First-principles data

Q: What does revPBE give for a Hf atom occupying a Nb lattice site (site 1 of 3) in TaNbP₂ (space group Cm) (1 of 9 replaced)?
A: The mean density of states in a window of roughly ±0.4 eV centred on E_F is 0.252 states/eV per atom.

Task: estimate the DFT (LDA) result for the (11-20) surface of In2AlP2As (space group P3m1) (6.1 Å film).
Answer: VBM depth below vacuum 5.5 eV

Task: estimate the DFT-PBE result for Si₃Ge (space group P4̄m2).
Answer: Γ-point frequency of the computational cell's topmost phonon branch 482.7 1/cm and ΔH_mix from the Fd3̄m end members Si and Ge 16.01 meV/atom

Q: What does DFT-PBEsol give for α-cristobalite silicon(IV) oxide(100) surface (t_film = 7.6 Å)?
A: The electron affinity (EA) is 2.4 eV.
As measured, SiO2 (phase not stated) has an electron affinity of 0.9 eV.

Task: estimate the DFT-PBEsol result for SrMgSe₂ (space group P4/mmm).
Answer: Γ-point frequency of the computational cell's topmost phonon branch 207.5 1/cm

Task: estimate the DFT-PBE result for TiTa₂NbC₄(112̄0) surface (space group R3m) (t_film = 4.7 Å).
Answer: workfunction 4.0 eV

Q: What does DFT-PBE give for Zr substituting for Ta in TiTaCo6 (space group P4/mmm) (1 in 4)?
A: The mean density of states in a window of roughly ±0.4 eV centred on E_F is 1.191 states/eV per atom.

Q: What does DFT-PBEsol give for Ga substituting for Si in GeSiN2O (space group P21) (1 in 6)?
A: The energy of substitution is 4.3 eV.

Task: estimate the DFT-PBE result for LaY(112̄0) surface (space group R3m) (t_film = 7.4 Å).
Answer: surface formation energy 0.9 J m⁻²

Q: What does TPSS give for the (11-20) surface of Al2AsSb (space group R3m) (12.7 Å film)?
A: The surface formation energy is 0.6 J m⁻².

Task: estimate the DFT-PBEsol result for ZnGeSn₂O₆ (space group R3).
Answer: electron band mass 1.23 m₀

Task: estimate the PET-OMat-S+D3(BJ) (machine-learned potential) result for Li₂ScBiS₄(010) surface (space group C2/m) (t_film = 9.5 Å).
Answer: surface formation energy 1.0 J m⁻²

Q: What does DFT-PBEsol give for rock-salt SnSb (space group Fm-3m)?
A: The mean atomic volume is 28 A^3/atom.
When SnSb (Fm-3m) is measured, the volume is 28.79 Å³/atom (diffraction).

Q: What does DFT (r2SCAN) give for wurtzite mercury(II) sulfide(101̄0) surface (t_film = 3.7 Å)?
A: The electron affinity (EA) is 4.5 eV.

Q: What does DFT-PBE give for β-TaNO(001) surface (t_film = 10.1 Å)?
A: The electron affinity (EA) is 5.0 eV.

Q: What does DFT-PBE give for HfZr2N3 (space group Immm)?
A: The mean bond length at the Zr site for 6-fold coordination is 2.302 Å.